Calculated properties

With DFT-PBEsol, we obtain for Sc3WO (Pm-3m) (remark: without LO-TO splitting) a highest optical phonon frequency at Γ of 457 cm^-1.

With PET-MAD-S 1.6 (machine-learned potential), we obtain for LaScO3 (P-6m2) a compression modulus of 115 GPa.

Calculations on Ga3BP3Bi (Amm2) with DFT-r2SCAN yield a calculated lowest direct bandgap of 0.647 eV.

With DFT-PBEsol, we obtain for ZnInGaGeN4 (Pm) a formation energy of -0.21 eV atom⁻¹.

With DFT-PBEsol, we obtain for ScInCdSe3 (Cmcm) a compression modulus of 33 GPa.

With DFT (LDA), we obtain for B3NP2 (Imm2) (remark: doubtful: it includes the strain energy of another functional's geometry) a formation energy of -0.48 eV atom⁻¹.

When Mg0.5Zn0.5O (alloy, P63mc) is measured, the band gap is 4.5 eV (film). Calculations on ordered Mg0.5Zn0.5O (P3m1) (+3% uniaxial strain parallel to [0001]) with M06-2X yield a calculated lowest direct bandgap of 6.725 eV.

Calculations on KVI3 (P63/mmc) with DFT-r2SCAN (remark: not the ground state) yield a calculated energy band gap of 1.57 eV.